Crystal  Symmetry  Case  Method  Remark  Result  experiment
orthorhombic SrCaMgPAs  Cmc2_1  +3.6% biaxial strain in the (100) plane  DFT-PBEsol  -  directionally averaged hole effective mass (harmonic mean) 0.375 m₀; total energy per atom referenced to zero strain 16.02 meV/atom; average in-plane stress (tensile positive) 2.788 GPa  -
cubic LaC2  Fm-3m  -  AM05  -  density of states within about 0.2 eV of the Fermi energy 0.888 states/eV per atom; Fermi velocity averaged over the Fermi surface 5.109 10⁵ m/s  -
tetragonal Cu2AuGaSe4  I-42m  -2% biaxial strain in the (100) plane  DFT (r2SCAN)  -  total energy per atom referenced to zero strain 1.901 meV/atom; average in-plane stress (tensile positive) -0.791 GPa  -
YSeCl  Pmmn  -  r2SCAN50  -  calculated E_g 5.76 eV  -
orthorhombic Pb2GeMgTe4  Cmmm  -  DFT (r2SCAN)  -  a 8.902 Å; b-axis lattice constant 12.56 Å; c 4.466 Å; mass per unit volume 6.794 g/cm³; average nearest-neighbor distance ⟨d_NN⟩ 3.125 Å; smallest first-neighbour distance of lead 3.141 Å  -
monoclinic HgGeTe  C2/m  -  AM05  doubtful: it includes the strain energy of another functional's geometry  formation energy 0.02 eV per atom  -
tetragonal Ru8Si  I4/mmm  -  DFT (r2SCAN)  -  single-crystal elastic constant C33 485.7 GPa; single-crystal elastic constant C44 172.5 GPa; Poisson's ratio (Hill) 0.294; speed of sound (longitudinal, polycrystalline) 6.584 km/s; S-wave velocity of the polycrystalline material 3.557 km/s; θ_D from the mean sound velocity 496.7 K  -
monoclinic Sn7S2Se2Te3  C2/m  -  DFT (r2SCAN)  -  calculated E_g 0.00 eV  -
monoclinic La2Mo2C3  C2/m  -  SCAN  -  density of states within about 0.2 eV of the Fermi energy 0.335 states/eV per atom  -
Ge2H12Ga2N2  P21/c  -  rVV10  -  calculated lowest direct bandgap 3.530 eV  -
monoclinic Cu2CdSiSe3Te  Cm  -  HSE03  -  calculated E_g 1.21 eV  -
rhombohedral Mg2CoCuO6  R3  on the lattice of Mg2IrCuO6  hybrid DFT (HSE06)  doubtful  magnetic moment per atom 0.00 μ_B/atom  -
Ce2Co2SnGeH2  P4mm  -  DFT-PBEsol  -  mass per unit volume 8.189 g/cm³; average nearest-neighbor distance ⟨d_NN⟩ 2.381 Å; a 4.075 Å; c 7.221 Å; average nearest-neighbor distance at the 4-coordinate Sn site 2.521 Å  -
Mg2SiO4  P-3m1  -2.4% biaxial strain in the (0001) plane, other dimensions held  rMS-RPBEl  -  conduction-band effective mass 0.41 m₀  -
hexagonal SbSeI  P6_3mc  -  rev-vdW-DF2  -  directionally averaged hole effective mass (harmonic mean) 0.802 m₀; arithmetic mean of the Voigt and Reuss shear moduli 12.21 GPa; Young's modulus E in the Hill approximation 31.11 GPa; single-crystal elastic constant C11 52.61 GPa; single-crystal elastic constant C12 21.36 GPa  -
orthorhombic SO2  Aea2  -  HSE06+D3  -  cell volume per atom 19.0 A^3/atom  volume 18.45 Å³/atom (143 K, diffraction)
hexagonal MgYCu2  P6_3/mmc  at 10 GPa  DFT (r2SCAN)  -  volume change -10.03 %  -
TiNb4Mo  F-43m  on the lattice of TiV4Mo  AM05  -  calculated E_g 0.00 eV  -
orthorhombic Sc3HfN4  Cmmm  -  hybrid DFT (HSE06)  doubtful: it includes the strain energy of another functional's geometry  formation energy -2.13 eV per atom  -
tetragonal MgMnSn  P4/nmm  spins alternating (100) planes  DFT (r2SCAN)  -  density of states within about 0.4 eV of the Fermi energy 0.369 states/eV per atom; max. atomic spin moment m_s 3.629 μ_B  -
Mn4SiC2As  P-6m2  -  HSEsol  not the ground state  magnetic moment per atom 1.48 μ_B/atom  -
monoclinic ZrPtS4  P2/m  +2% biaxial strain in the (100) plane, other dimensions held  PBE0@PBE  -  calculated lowest direct bandgap 2.557 eV  -
In4Ga3P6Sb  R3m  -  DFT (r2SCAN)  -  formation energy -0.35 eV per atom  -
orthorhombic Sn2Pb3Si3  Amm2  -  hybrid DFT (HSE06)  doubtful: the k-mesh, or the interpolation on it, may be too coarse  density of states within about 0.2 eV of the Fermi energy 0.085 states/eV per atom  -
tetragonal Nb5MnAu4  P4/mmm  -  PET-OMat-S (machine-learned potential)  -  min. optical phonon freq. at Γ (imag. as negative) 33.75 cm-1  -
LaCdPb  P63mc  -  hybrid DFT (HSE06)  doubtful  min. optical phonon freq. at Γ (imag. as negative) -35.55 cm-1  -
tetragonal Sc3TaCo4  P4/mmm  -1% biaxial strain in the (001) plane  DFT (r2SCAN)  -  cell volume per atom 14.7 A^3/atom  -
rhombohedral Cd7S2Se2Te3  R3m  -  r2SCAN-L  -  directionally averaged hole effective mass (harmonic mean) 0.272 m₀  -
hexagonal TiCrB4  P6/mmm  -  DFT-PBEsol  -  mass per unit volume 5.054 g/cm³; average nearest-neighbor distance ⟨d_NN⟩ 1.909 Å; a 2.999 Å; c 12.07 Å; average nearest-neighbor distance at the 12-coordinate Ti site 2.341 Å  -
cubic V4RhPt  F-43m  +2.4% biaxial strain in the (001) plane  DFT (r2SCAN)  -  calculated E_g 0.00 eV  -
monoclinic NaZrPO5  C2/c  +3.6% biaxial strain in the (001) plane, other dimensions held  DFT (r2SCAN)  -  average nearest-neighbor distance ⟨d_NN⟩ 1.754 Å; smallest first-neighbour distance of phosphorus 1.548 Å; first-shell P bond distance (max.) 1.553 Å  -
orthorhombic Zr2N2Te  Immm  +3% biaxial strain in the (001) plane  PET-OMat-S (machine-learned potential)  -  cell volume per atom 20.6 A^3/atom  -